DFT results

Formula, Space group, Theory, Cell volume per atom [A^3/atom], experiment
monoclinic CsPt2In, C2/c, DFT (r2SCAN), 25.8, -
Fr5InTe4, I222, r2SCAN+rVV10, 56.8, -
orthorhombic potassium metasilicate (K2SiO3), Cmcm, DFT (r2SCAN), 16.5, K2SiO3 (P21/c): volume = 16.80 Å³/atom (diffraction)
cubic Co2Pd14S7, P-43m, DFT (r2SCAN), 15.5, -
Ca(BrO3)2, Fdd2, DFT (r2SCAN), 14.7, -
Bi2Cu2O5, R-3m, r2SCAN+rVV10, 13.5, -
hexagonal ThCo4Si, P-6m2, DFT (r2SCAN), 14.3, -
monoclinic PdGa2O3, P2_1/m, DFT (r2SCAN), 11.5, -
PtSn4, Ccce, DFT (r2SCAN), 23.9, volume = 23.39 Å³/atom (diffraction)
triclinic HgGeMoBr6, P-1, r2SCAN+rVV10, 32.9, -
trigonal CrZr2AsSe4, P3m1, r2SCAN+rVV10, 23.3, -
orthorhombic NaMg4, Pbcm, DFT (r2SCAN), 25.6, -
AlGe, P2/c, DFT (r2SCAN), 19.5, -
Sb5B24O2N22Br6F, P1, r2SCAN+rVV10, 13.9, -
rhombohedral Mn2Al2C3, R-3m, DFT (PBEsol), 10.4, -
trigonal Ca4AuSb3, P-31m, DFT (r2SCAN), 32.8, -